Compound & Symmetry & Case & Method & Remark & Result & experiment \\
\hline
Nb9Fe2Ru & C2/m & +1% biaxial strain in the (001) plane & SevenNet-0 (machine-learned potential) & - & atomic volume 16.9 Å^3/atom & - \\
InCdSc$_2$ & Fm$\bar{3}$m & - & hybrid DFT (HSE06) & - & DOS within ~0.2 eV of E$_F$ 0.585 states/eV per atom; mean Fermi speed 3.842 10⁵ m/s & - \\
AlZnCa & F$\bar{4}$3m & - & DFT (r2SCAN) & - & atomic volume 23.8 Å^3/atom & - \\
Al$_2$In$_3$P$_3$As$_2$ & Imm2 & -2% biaxial strain in the (001) plane & r2SCANh & - & calculated minimum vertical band gap 1.780 eV & - \\
Al$_2$Cd$_2$Se$_5$ & P$\bar{3}$m1 & on the lattice of Mg2Al2Se5 & r2SCAN+D3(BJ) & without LO-TO splitting & highest optical phonon frequency at Γ 487 cm-1 & - \\
Au2HgSiTe4 & I-42m & - & HISS & - & calculated bandgap energy 0.33 eV & - \\
HBr phase III & Cmc21 & at 0.5 GPa & vdW-DF-cx & - & lowest ω$_{opt}$(Γ) (< 0 if imaginary) 51.67 cm-1 & - \\
ZrHf$_2$S$_2$Se$_4$ & C2/m & -2% biaxial strain in the (001) plane & r2SCAN+D3(BJ) & - & lowest ω$_{opt}$(Γ) (< 0 if imaginary) 55.70 cm-1 & - \\
Au$_5$Sc & F$\bar{4}$3m & - & MS1 & - & DOS within ~0.2 eV of E$_F$ 0.525 states/eV per atom & - \\
Ti2ZnGe3 & Amm2 & - & DFT (r2SCAN) & - & ΔE$_f$ -0.40 eV per atom & - \\
wurtzite ZnTe & - & +2.25% shear strain between [0001] and [1-100] & PBEsol+D3 & - & calculated bandgap energy 1.63 eV & ZnTe (P63mc): band gap 2.3 eV (nanostructure, micro-photoluminescence of single nanowires at room temperature) \\
ordered Cd$_{0.75}$Zn$_{0.25}$S & Amm2 & - & hybrid DFT (HSE06) & - & calculated bandgap energy 2.29 eV & - \\
SrLi2 & P6/mmm & - & DFT (r2SCAN) & - & atomic volume 34.4 Å^3/atom & - \\
SnZnP$_2$ & P$\bar{4}$m2 & - & evGW@r2SCAN & - & calculated minimum vertical band gap 1.511 eV & SnZnP2 (chalcopyrite, I-42d): band gap 1.66 eV (at Γ) \\
Cu$_3$Ni$_2$Zr & P6/mmm & on the lattice of ZrNi2Zn3 & DFT (r2SCAN) & - & ρ$_{0λ}$ within the basal plane 19.23 10⁻¹⁶ Ω m²; out-of-plane (c-axis) ρλ product 9.054 10⁻¹⁶ Ω m² & - \\
Sn$_2$BiNaO$_6$ & Imm2 & - & r2SCAN+D3(BJ)-ATM & - & lowest ω$_{opt}$(Γ) (< 0 if imaginary) 14.16 cm-1; mean electronic dielectric constant ε$_∞$ 4.690; isotropically averaged refractive index n(λ → ∞) 2.166 & - \\